Calculated properties

When Ba2Cu2Cd2Te5 (space group P1) is calculated with HSE06, the mean atomic volume is 32.2 Å³/atom. When ReIr3 (space group P63/mmc) is calculated with HSE06, the mean atomic volume is 14.0 Å³/atom. When Ti5Co4Pt (space group P4/mmm) is calculated with SevenNet-0 (machine-learned potential), the mean atomic volume is 13.7 Å³/atom. We ran SevenNet-0 (machine-learned potential) on LaYFe2CSi2 (space group Cm) (-2.4% axial strain in the [010] direction) and found that its mean atomic volume is 16.5 Å³/atom. When RhIn2 (space group Fm-3m) is calculated with BEEF-vdW, the mean atomic volume is 22.3 Å³/atom. When inverse perovskite Sc3InN is calculated with rev-vdW-DF2, the mean atomic volume is 17.6 Å³/atom. Experiment gives it a volume of 17.60 Å³/atom (diffraction). We ran PBEsol on CaGa4O7 (space group C2/c) (+1.6% axial strain in the [100] direction) and found that its mean atomic volume is 13.6 Å³/atom. Experiment gives unstrained CaGa4O7 (C2/c) a volume of 13.36 Å³/atom (diffraction). We ran PET-OMAD-S (machine-learned potential) on V3Se (space group I-42m) and found that its mean atomic volume is 13.4 Å³/atom. We ran PET-OMat-S (machine-learned potential) on Ga2Sb2NP3 (space group P3m1) and found that its mean atomic volume is 23.0 Å³/atom. We ran HSE06 on Zr2RuGe2 (space group P4/mbm) and found that its mean atomic volume is 17.3 Å³/atom. We ran PBEsol on Sr2Ti2Sb2OF2 (space group I4/mmm) and found that its mean atomic volume is 19.2 Å³/atom. When B4P3Sb (space group Amm2) is calculated with PBEsol, the mean atomic volume is 13.1 Å³/atom.